First-principles data

Mg6PdAu (#139); r2SCAN; volume per atom: 19.2 A^3/atom
Na3Sc2TcO6 (C2/m); r2SCAN; volume per atom: 11.4 A^3/atom
Ce(AsO4)Cl (#12); r2SCAN; volume per atom: 16.4 A^3/atom
Ba4UPu3O12 (#12); r2SCAN; volume per atom: 17.1 A^3/atom
B1 lutetium monoselenide; r2SCAN; volume per atom: 22.0 A^3/atom [lab value: volume = 21.67 Å³/atom (diffraction)]
CaScPd (#129); r2SCAN; volume per atom: 25.1 A^3/atom
Sc3S4 (#12); r2SCAN; volume per atom: 20.6 A^3/atom
AuGaGe (#216); r2SCAN; volume per atom: 19.5 A^3/atom
V2O3 (vanadium sesquioxide) (#2); r2SCAN+U; volume per atom: 9.8 A^3/atom [lab value: V2O3 (R-3c): volume = 9.88 Å³/atom (diffraction)]
Ca2NiZn2 (#72); r2SCAN; volume per atom: 23.7 A^3/atom
C14H18Br4GeN2 (#12); r2SCAN+rVV10; volume per atom: 11.2 A^3/atom [lab value: volume = 11.66 Å³/atom (173 K, diffraction)]
Cs2RbInF6 (#225); r2SCAN; volume per atom: 21.2 A^3/atom